Calculated properties

Calculations on Cu_Zn (next to 4 Se) in Zn4SSe3 [P-4m2] (1 in 16) with r²SCAN (remark: doubtful) yield a total magnetic moment per cell of 0.333 μB and a maximum site-projected spin moment of 0.124 μB. Calculations on Pt_V in scheelite-type lutetium orthovanadate (1 in 4) with WC yield a total magnetic moment per cell of 1 μB and a maximum site-projected spin moment of 0.354 μB. With HSE06, we obtain for the (100) surface of CeCoGe3 [I4mm] (10.6 Å film) a WF of 4.1 eV. Calculations on In_Ge in Ba2GeP2 [P2_1/c] (1 in 8) with GW (G0W0 from r2SCAN) (remark: doubtful) yield a calculated largest energy gap near the Fermi level of 0.594 eV and a calculated HOMO-LUMO gap of 0.594 eV. With rVV10, we obtain for CaGe2As2 [R-3m] an elastic stiffness constant C33 of 57.52 GPa, an elastic stiffness constant C44 of 33.83 GPa and a Poisson's ratio (Hill) of 0.213. With r2SCAN+D3(BJ), we obtain for Hf2SnS4Se2 [Cm] (remark: doubtful) an electron effective mass m* of 0.66 m₀. Calculations on UPS [P4/nmm] with PBEsol+D4 yield a net spin moment of 0.6 μ_B/atom. As measured, UPS (P4/nmm) has a saturation moment per atom of 0.3433 μB (single crystal, 20 K, vibrating-sample magnetometry). With DD-RSH-CAM, we obtain for In substituting for Cd in Cd2MnSbO6 [C2/m] (1 in 8) (remark: not the ground state; doubtful: the k-mesh, or the interpolation on it, may be too coarse) a calculated HOMO-LUMO gap of 0.398 eV.